DFT results

According to r²SCANh, BaTi5O11 (space group P21/c) has a unit cell dimension a of 7.524 Å, a unit cell dimension b of 14.052 Å, a c of 9.917 Å and an angle between the a and c axes of 130.27 degrees.
According to LDA, xenotime ytterbium(III) phosphate has a calculated band gap of 0.00 eV.
Experimentally, CuAs2O4 (P42/mbc) has a saturation moment per atom of 0.15 μB (tetragonal trippkeite (schafarzikite type), 1.85 K, SQUID magnetization). At the LDA level, trippkeite (copper(II) metaarsenite) (remark: in its own antiferromagnetic order) shows a magnetic moment of 0.00 Bohr magnetons per atom.
At the HSE06 level, YGG (YGG) shows a formation energy from the elements of -2.68 eV atom⁻¹.
When K2WO4 (C2/m) is measured, the volume is 18.36 Å³/atom (diffraction). At the LDA level, K2WO4 (space group C2/m) shows a cell volume per atom of 16.8 Å^3/atom.
Experimentally, TlBr (Pm-3m) has a zone-centre TO phonon of 43 cm⁻¹ (table mostly at 300 K). At the PET-OMAD, harmonic, on a structure that the potential relaxed and DFT didn't level, CsCl-type thallium monobromide (remark: without LO-TO splitting) shows a highest phonon wavenumber at q = 0 (without LO–TO splitting) of 39 cm^-1.
At the G0W0@r²SCAN, plus r²SCAN's shift by spin-orbit coupling level, orthorhombic caesium lead bromide (at the r2SCAN+rVV10 geometry) shows a calculated min. direct gap of 2.56 eV.
Experiment gives AlPt (P213) a formation enthalpy of -47.95 kcal/mol (298 K). According to LDA, FeSi-type AlPt has a formation energy from the elements of -1.08 eV atom⁻¹.
According to PBEsol with its own U and V, spinel CdFe2O4 (space group Fd-3m) (on the r2SCAN+U structure) has a spin magnetic moment μS on the iron atom of 3.95 Bohr magnetons.
At the PBE0 level, tetragonal Heusler SnFeRh2 shows a spin magnetic moment μS on the rhodium atom of 0.42 Bohr magnetons and a spin magnetic moment μS on the iron atom of 3.62 Bohr magnetons.
Measurements on W2BiSmO9 (Pnma) find a = 32.38, b = 5.664, c = 3.996 Å (293 K, diffraction, on the paper's own axes). According to PBEsol, W2BiSmO9 (space group Pnma) has a unit cell dimension a of 32.539 Å, a unit cell dimension b of 5.666 Å and a c of 3.956 Å.
As measured, Ag (Fm-3m) has a longitudinal speed of sound of 3.65 km/s (isotropic), a transverse speed of sound of 1.6 km/s (0.99 fine) and a Debye temperature of 215 K (fcc). At the optB86b-vdW level, fcc metallic silver shows a longitudinal sound velocity of 3.78 km s⁻¹, a S-wave velocity VS of 1.74 km s⁻¹ and a θ_Debye of 222 K.